Calculated properties

| compound | space group | observed | method | bulk modulus [GPa] |
|---|---|---|---|---|
| TiTaNbC3 | I4mm | - | MACE-MPA-0 (machine-learned potential) | 323 |
| Pd₄Se₅S₃ | R3, No. 146 | - | PET-OMAD-S (machine-learned potential) | 94 |
| B2 YCu | - | bulk modulus 70.1 GPa (single crystal, from measured single-crystal elastic constants) | PET-OMAD-S (machine-learned potential) | 72 |
| GeSiO₄ | Pmmm, No. 47 | - | PBE+D3 | 233 |
| Sc3BiO6 | R3 | - | PBEsol | 157 |
| GaAlNP | Pmn2₁, No. 31 | - | r²SCAN | 120 |
| ScInAl2N4 | Pm | - | PET-OMAD-S (machine-learned potential) | 161 |
| Tl₂TiF₆ | P3̄m1, No. 164 | - | PBE | 24 |
| SiGe₃ | P4̄m2, No. 115 | - | PET-OMat-S (machine-learned potential) | 64 |
| Cd₂TiSnO₆ | R3, No. 146 | - | SevenNet-l3i5 (machine-learned potential) | 135 |
| MgSnAs2 | R3m | - | SevenNet-l3i5 (machine-learned potential) | 43 |
| L12 AgAu3 | Pm-3m | - | MACE-MPA-0 (machine-learned potential) | 118 |
| Fe₃NiB₂ | Fmm2, No. 42 | - | MACE-MPA-0 (machine-learned potential) | 224 |
| SnSi₂Ge₃ | I4̄m2, No. 119 | - | PBEsol | 71 |
| Ga₂AlAsSb₂ | Imm2, No. 44 | - | PBE | 50 |
| Al₄B₂P₅N | P1, No. 1 | - | PET-MAD-S 1.6 (machine-learned potential) | 110 |
| Cs4PBr | R-3m | - | PBE | 8 |
| defect chalcopyrite ZnIn₂Se₄ | - | - | PET-OMat-S+D3(BJ) (machine-learned potential) | 34 |
| BN | P-6m2 | BN (4-coordinate): bulk modulus 369 GPa | r2SCAN+rVV10 | 146 |
| Ge₅C₃ | P4̄3m, No. 215 | - | LDA | 142 |
| NbMo₂Al | Ama2, No. 40 | - | PBEsol | 217 |
| SrGeMoO₆ | P312, No. 149 | - | PBE | 96 |
| thortveitite-type Sc₂Si₂O₇ | - | - | MACE-MPA-0 (machine-learned potential) | 157 |
| Nb₃W | Fm3̄m, No. 225 | - | PET-MAD-S 1.6 (machine-learned potential) | 140 |
| In₃Al₂NAs₄ | R3m, No. 160 | - | PET-OMAD-S (machine-learned potential) | 66 |
| Sc₂InAl₃N₆ | P31m, No. 157 | - | PBEsol | 165 |
| Al₂AsP | P4/mmm, No. 123 | - | PBE+D3(BJ) | 98 |
| YInScAlO₆ | R3, No. 146 | - | PBEsol | 167 |
| Ga₅P₂As₃ | Cm, No. 8 | - | MACE-MPA-0 (machine-learned potential) | 73 |
| Be3ZnSTe2Se | Cm | - | PBE | 63 |
| YScInN₃ | Imm2, No. 44 | - | PBEsol | 182 |
| Hf₄SnGeSi₂O₁₆ | P4̄m2, No. 115 | - | MACE-MPA-0 (machine-learned potential) | 202 |